Simulation summary

Formula, Symmetry, Case, experiment, Theory, Remark, Formation energy from the elements [eV atom⁻¹]
Na4SiGeO6, Cm, -, -, r2SCAN, doubtful: it includes the strain energy of another functional's geometry, -2.24
AlInGa2Zn2O8, Pm, -, -, PBE, doubtful: it includes the strain energy of another functional's geometry, -1.78
NaHFCl, R3m, -, -, PET-MAD-S 1.6+D3(BJ) (machine-learned potential), -, -1.87
PtPdGe2 (platinum palladium germanide), Pmn21, -, -, PW91, doubtful: it includes the strain energy of another functional's geometry, -0.45
Pb6SeS2Te3, Cm, -, -, LDA, doubtful: it includes the strain energy of another functional's geometry, -0.42
MgCdSn2O6 (magnesium cadmium tin oxide), R3, -, -, RPBE, doubtful: it includes the strain energy of another functional's geometry, -1.50
intermetallic Fe4CoNi3, Cmmm, -, -, PET-OMat-S (machine-learned potential), -, -0.03
manganese phosphorus trisulfide, C2/m, -, -, LDA, not the ground state; doubtful: it includes the strain energy of another functional's geometry, -0.33
chalcopyrite copper indium sulfide, I-42d, -, formation enthalpy -221.7 kJ/mol, PBE, -, -0.50
intermetallic AgAl, P-6m2, -, -, PET-OMat-S (machine-learned potential), -, -0.06
Ba2ZrTiO6 (barium zirconium titanium oxide), Fm-3m, -, -, r2SCAN, -, -3.51
pyrite-type nickel disulfide, -, -, formation enthalpy -0.454 eV/atom (298 K), r2SCAN, doubtful: it includes the strain energy of another functional's geometry, -0.33
Li3AlGa2O6 (lithium aluminum gallium oxide), C2/m, -, -, PBE, -, -2.19
Pt3S3Te2Se, -, sheet, -, PET-OMAD-S (machine-learned potential), -, -0.29
Ti2AlC MAX phase, -, -, -, PBE, -, -0.75
sodium bismuth sulfide, R-3m, -, -, r2SCAN, doubtful: it includes the strain energy of another functional's geometry, -0.89
Sc6AlInN8 (scandium aluminum indium nitride), Pmm2, -, -, PET-OMAD-S (machine-learned potential), -, -1.67
WVS2Se2, P3m1, -, -, r2SCAN, doubtful: it includes the strain energy of another functional's geometry, -0.86
Pt4Ni3, Cm, -, -, PBE, doubtful: it includes the strain energy of another functional's geometry, -0.03
intermetallic TiPtNiAl3, Amm2, -, -, PBEsol, -, -0.66
ScInAlN3 (scandium indium aluminum nitride), P3m1, -, -, PET-MAD-S 1.6 (machine-learned potential), -, -1.12
SnSiGe2, R3m, -, -, PBE, -, 0.09
Sn3GeSi2N8, Pm, -, -, PET-OMat-S (machine-learned potential), -, -0.17
K4I3Cl, Pm-3m, -, -, PBE+SOC, -, -1.82
InAg2Sb (indium silver antimonide), Pmm2, -, -, PBE+SOC, doubtful: it includes the strain energy of another functional's geometry, 0.14
WTiNb2O8 (tungsten titanium niobium oxide), Pm, -, -, PBE, doubtful: it includes the strain energy of another functional's geometry, -2.44
HgZn7Se4S4, Pm, -, -, PBE+D3(BJ), doubtful: it includes the strain energy of another functional's geometry, -0.68
Cd4ZnSe3S2, Cm, -, -, PW91, -, -0.66
PdSe2O5, C2/c, -, -, PW91, doubtful: it includes the strain energy of another functional's geometry, -0.70
K2Sn2CTe, P3m1, -, -, LDA, doubtful: it includes the strain energy of another functional's geometry, 0.21
InGaSSe, R3m, "sheet, 1 layer", -, MACE-MPA-0 (machine-learned potential), doubtful: it includes the strain energy of another functional's geometry, -0.55
BiSbTe3, R3m, "sheet, 1 layer", -, PBE+D3(BJ), -, -0.08